{"formula": "SrZn2O3", "sg": "Immm, #71", "case": "-4.5% biaxial strain in the (001) plane", "xc": "rigid-ion Morse (force field)", "mean atomic volume [Å³ per atom]": 11}
{"formula": "Li4Sr3SnGeN6", "sg": "Cm, #8", "xc": "SevenNet-0 (machine-learned potential)", "mean atomic volume [Å³ per atom]": 14}
{"formula": "Ge5Si3", "sg": "R3m", "case": "+2.4% uniaxial strain along [11-20]", "xc": "GFN1-xTB (tight binding)", "mean atomic volume [Å³ per atom]": 24}
{"formula": "ZnAl2Se4", "sg": "I-42m, #121", "case": "+2% biaxial strain in the (110) plane", "observed": "unstrained ZnAl2Se4 (I-4): volume 23.58 Å³/atom (diffraction)", "xc": "PBEsol+U", "mean atomic volume [Å³ per atom]": 24}
{"formula": "Ba2Cu2Cd2S5", "sg": "C2/m, #12", "case": "+2% uniaxial strain along [001]", "xc": "PBEsol", "mean atomic volume [Å³ per atom]": 22}
{"formula": "Sr2PtGe", "sg": "Amm2", "xc": "PBEsol", "mean atomic volume [Å³ per atom]": 28}
{"formula": "CaZnP", "sg": "C2/m, #12", "case": "+3% uniaxial strain along [010]", "xc": "r²SCAN", "mean atomic volume [Å³ per atom]": 21}
{"formula": "Ca2AsF", "sg": "Pmmn, #59", "xc": "PET-MAD-S 1.6 (machine-learned potential)", "mean atomic volume [Å³ per atom]": 22}
{"formula": "ZnCdHg2S4", "sg": "I-4", "xc": "PBEsol", "mean atomic volume [Å³ per atom]": 23}
{"formula": "Nb2Se5", "sg": "C2/c", "xc": "PBEsol", "mean atomic volume [Å³ per atom]": 23}
{"formula": "Ca3AsIBr2", "sg": "P4/mmm, #123", "xc": "rMS-RPBEl", "mean atomic volume [Å³ per atom]": 33}
{"formula": "TiPdNiSi", "sg": "F-43m, #216", "xc": "r²SCAN", "mean atomic volume [Å³ per atom]": 13}
{"formula": "CuAl2-type Ta2Ni", "sg": "I4/mcm, #140", "case": "-3% biaxial strain in the (001) plane", "observed": "unstrained Ta2Ni (I4/mcm): volume 15.69 Å³/atom (diffraction)", "xc": "EAM (force field)", "mean atomic volume [Å³ per atom]": 15}
{"formula": "LaNbO4", "sg": "I4_1/amd, #141", "observed": "LaNbO4 (C2/c): volume 13.95 Å³/atom (diffraction)", "xc": "WC", "mean atomic volume [Å³ per atom]": 16}
{"formula": "LiIrAs2O6", "sg": "R3", "xc": "LDA", "remark": "doubtful: it relaxed to a cell whose proportions differ from the given one's by over 8%", "mean atomic volume [Å³ per atom]": 11}
{"formula": "Pb6SnSe7", "sg": "I4/mmm, #139", "xc": "PBEsol", "mean atomic volume [Å³ per atom]": 28}
{"formula": "TaNi2Cu", "sg": "I4/mmm, #139", "xc": "LAK", "mean atomic volume [Å³ per atom]": 13}
{"formula": "La2NiZnB", "sg": "P4/mmm", "xc": "HSEsol+SOC", "mean atomic volume [Å³ per atom]": 22}
{"formula": "Al5P3Bi2", "sg": "R3m, #160", "xc": "r2SCAN+D4", "mean atomic volume [Å³ per atom]": 24}
{"formula": "VPd2Pt", "sg": "P4/mmm", "case": "-2.4% biaxial strain in the (100) plane", "xc": "HISS", "remark": "doubtful: the cells may be in different spin or electronic states, so their differences needn't come from the stated change", "mean atomic volume [Å³ per atom]": 15}
{"formula": "Ti4RhAg", "sg": "P4/mmm, #123", "xc": "PBEsol", "mean atomic volume [Å³ per atom]": 16}
{"formula": "V3MoN4", "sg": "P-6m2, #187", "xc": "SOGGA11", "mean atomic volume [Å³ per atom]": 9}
{"formula": "TaWSe3Te", "sg": "P3m1, #156", "xc": "rVV10", "mean atomic volume [Å³ per atom]": 23}
{"formula": "SnSi6C", "sg": "P3m1, #156", "case": "at 15 GPa", "xc": "PBEsol", "mean atomic volume [Å³ per atom]": 17}